1. La5Si3O (space group Fmmm): MS0 density of states within about 0.4 eV of the Fermi level 0.779 states/eV per atom
2. Sc2In2S (scandium indium sulfide) (space group R-3m): PET-MAD-S 1.6 (machine-learned potential) (remark: without LO-TO splitting) highest zone-center phonon 350 cm-1
3. intermetallic Zr5AlSn3 (space group P63/mcm), substitutional Si on the Al site, 1/4 substitution: HSE06 density of states within about 0.4 eV of the Fermi level 0.506 states/eV per atom
4. Nb4NiPdS8 (niobium nickel palladium sulfide) (space group P-1): r2SCAN volume 17 Å³/atom
5. PbCs2Cl2At2(100) (space group I4/mmm), 14.1 Å thick film: HSEsol calculated band gap 3.0 eV
6. intermetallic Mg4Rh2AuCu (space group R-3m), neutral Mg monovacancy (8-fold site), 32-atom simulation cell: HSE06 density of states within about 0.4 eV of the Fermi level 0.302 states/eV per atom
7. Ga2In2S3Se3 (space group R3), neutral S antisite on the Se site, 40-atom simulation cell: LMBJ calculated widest gap near the Fermi level 0.667 eV, calculated gap between filled and empty levels 0.667 eV
8. MnCo2Ge (manganese cobalt germanide) (space group Cmmm): N12 magnetic moment 1.2 μB/atom [experiment: MnCo2Ge (Fm-3m): saturation moment per atom = 1.27 μB (low temperature compared to Tc, SQUID magnetometry)]
9. intermetallic Sc2ZrPd(110) (space group P4/mmm), 7.0 Å thick film: PBEsol work function 3.5 eV
10. intermetallic Mg2ScZn (space group F-43m): PBEsol density of states within about 0.4 eV of the Fermi level 0.429 states/eV per atom
11. intermetallic ScTaRuIr (space group F-43m), substitutional Hf on the Ta site, 1/8 substitution: PBEsol substitution energy -1.1 eV
12. La5RuTe4 (lanthanum ruthenium telluride) (space group I4/m), (001) slab, 9.6 Å thick film: r2SCAN surface energy 0.5 J/m2
13. WAlO4 (tungsten aluminum oxide) (space group C2/m), substitutional Pt on the Al site, 1/8 substitution: TM (remark: doubtful: the moment doesn't fit the electron count, so bands are partly filled on this k-mesh) net spin moment of the cell 0.889 μB, largest spin moment on one atom 0.247 μB
14. Ca5Mg3C16 (calcium magnesium carbide) (space group Fmmm): HSE06 mean distance from Ca to its 2 nearest neighbours 2.497 Å
15. Fr3TeSe (space group P-6), neutral Se vacancy, 30-atom cell: PBEsol mean outward shift of the defect site's first shell of neighbours -0.092 Å, largest shift of a host atom 0.122 Å
16. intermetallic Fe2Pd6Au (space group Fmmm), neutral Pd antisite on the Fe site, 27-atom simulation cell: PBEsol (remark: doubtful) net spin moment of the cell 22.13 μB
17. zinc-blende AlAs (space group F-43m): HSE06 calculated widest gap near the Fermi level 2.122 eV, calculated gap between filled and empty levels 2.122 eV [experiment: band gap = 2.16 eV]
18. Zr7As4 (space group P-1), neutral As interstitial, 44-atom cell, Zr-rich: HSE06 (remark: doubtful: it includes the strain energy of another functional's geometry) formation energy 4.0 eV
19. Ba2CuAgNi2F12 (space group C2): LDA largest spin moment on one atom 1.828 μB
20. ordered Sn0.25Ge0.75 (space group P-1), substitutional Pb on the Sn site (next to 2 Ge and 2 Sn), 1/8 substitution: HSE06 (remark: doubtful: it includes the strain energy of another functional's geometry) substitution energy 0.6 eV
21. MgPb2SSe2 (space group P3m1), (11-20) surface, 4.1 Å film: HSE06 calculated band gap 2.9 eV
22. LiH3N3C3O3Cl (space group R3m), substitutional S on the Cl site, 1/4 substitution: optB88-vdW net spin moment of the cell 1 μB, largest spin moment on one atom 0.506 μB
23. ordered Sn0.0625Ge0.5625Si0.375 (space group R3m), neutral Si monovacancy (site 1 of 6), 48-atom simulation cell: vdW-DF2 calculated gap between filled and empty levels 0.000 eV
24. Ba2ScIrO6 (barium scandium iridium oxide) (space group Fm-3m), substitutional C on the O site, 1/18 substitution: r2SCAN substitution energy 5.1 eV